* CdCo2Si in P4/mmm: DFT-PBE (remark: without LO-TO splitting) highest zone-center phonon frequency 366 cm-1
* TaWC in P3m1: PET-MAD-S 1.6 (machine-learned potential) (remark: without LO-TO splitting) highest zone-center phonon frequency 643 cm-1
* ordered Ga0.8Al0.2As in Cm: MACE-MPA-0 (machine-learned potential) (remark: without LO-TO splitting) highest zone-center phonon frequency 332 cm-1
* ordered In0.4Al0.6As0.2Sb0.8 in R3m: DFT-PBE (remark: without LO-TO splitting) highest zone-center phonon frequency 311 cm-1
* ordered Hf0.5Ti0.5Si2 in Amm2: PET-MAD-S 1.6 (machine-learned potential) (remark: without LO-TO splitting) highest zone-center phonon frequency 459 cm-1
* InCu3O2 in R-3m: DFT-PBE (remark: without LO-TO splitting) highest zone-center phonon frequency 594 cm-1
* In2CTe in R3m: PET-OMAD-S+D3(BJ) (machine-learned potential) (remark: without LO-TO splitting) highest zone-center phonon frequency 505 cm-1
* InGaAlAs3 in P3m1: MACE-MPA-0+D3(BJ) (machine-learned potential) (remark: without LO-TO splitting) highest zone-center phonon frequency 347 cm-1
* ordered SnSi1.5Ge0.5C2 in P3m1: DFT-PBE (remark: without LO-TO splitting) highest zone-center phonon frequency 784 cm-1
* hexagonal graphite (carbon), 2D sheet, 1 layer: r2SCAN+rVV10 (remark: without LO-TO splitting) highest zone-center phonon frequency 1596 cm-1
* ordered WS1.5Te0.5 in Pmn21: PET-OMAD-S+D3(BJ) (machine-learned potential) (remark: without LO-TO splitting) highest zone-center phonon frequency 430 cm-1
* ScInN2 in P4/mmm: PET-MAD-S 1.6 (machine-learned potential) (remark: without LO-TO splitting) highest zone-center phonon frequency 518 cm-1
* ordered BiSbSe1.5Te1.5 in Pm: PET-OMat-S+D3(BJ) (machine-learned potential) (remark: without LO-TO splitting) highest zone-center phonon frequency 171 cm-1
* Zn3Si2GeN6 in P31m: DFT-PBE (remark: without LO-TO splitting) highest zone-center phonon frequency 951 cm-1
* ordered AlP0.2As0.6Sb0.2 in R3m: DFT (LDA) (remark: without LO-TO splitting) highest zone-center phonon frequency 432 cm-1
* VNb5N3 in Cm: PET-OMat-S (machine-learned potential) (remark: without LO-TO splitting) highest zone-center phonon frequency 586 cm-1
* ordered Hf0.8Ti0.2C in C2/m: PET-MAD-S 1.6 (machine-learned potential) (remark: without LO-TO splitting) highest zone-center phonon frequency 659 cm-1
* ordered NbAs0.5P0.5 in Imm2: PET-MAD-S 1.6 (machine-learned potential) (remark: without LO-TO splitting) highest zone-center phonon frequency 346 cm-1
* NbSiC2 in P3m1: PET-OMat-S (machine-learned potential) (remark: without LO-TO splitting) highest zone-center phonon frequency 769 cm-1
* boron phosphide in P63/mmc: rev-vdW-DF2 (remark: without LO-TO splitting) highest zone-center phonon frequency 958 cm-1; vs experiment: BP (zinc blende, F-43m): highest zone-centre phonon 794 cm⁻¹ (300 K, Raman scattering)
* ordered InP0.4As0.4Sb0.2 in I-4m2: DFT-PBEsol (remark: without LO-TO splitting) highest zone-center phonon frequency 302 cm-1
* Cs2FI in P4/mbm: PET-MAD-S 1.6 (machine-learned potential) (remark: without LO-TO splitting) highest zone-center phonon frequency 189 cm-1
* TaMoC2 in P-6m2: DFT-PBEsol (remark: without LO-TO splitting) highest zone-center phonon frequency 730 cm-1
* Si3GeSn2 in Cm: PET-OMAD-S (machine-learned potential) (remark: without LO-TO splitting) highest zone-center phonon frequency 453 cm-1
* ScZnAlO4 in R3m: rigid-ion Morse (force field) (remark: without LO-TO splitting) highest zone-center phonon frequency 1052 cm-1
* ordered Ta0.5Nb0.5As0.5P0.5 in Imm2: PET-MAD-S 1.6 (machine-learned potential) (remark: without LO-TO splitting) highest zone-center phonon frequency 356 cm-1
* SnGe2SSe2 in P3m1: PET-OMAD-S (machine-learned potential) (remark: without LO-TO splitting) highest zone-center phonon frequency 225 cm-1
* MoTaN2 in P-3m1: PET-OMAD-S (machine-learned potential) (remark: without LO-TO splitting) highest zone-center phonon frequency 554 cm-1
* ordered Hf0.8Zr0.2Se2 in C2/m: MACE-MPA-0+D3(BJ) (machine-learned potential) (remark: without LO-TO splitting) highest zone-center phonon frequency 216 cm-1
* Fe2ThCSi in Cmcm: DFT-PBEsol (remark: without LO-TO splitting) highest zone-center phonon frequency 839 cm-1
* TiZr2Hf3N6 in C2/m: DFT-PBEsol (remark: without LO-TO splitting) highest zone-center phonon frequency 567 cm-1
* ordered Cd0.8Hg0.2Te in R3m: MACE-MPA-0 (machine-learned potential) (remark: without LO-TO splitting) highest zone-center phonon frequency 150 cm-1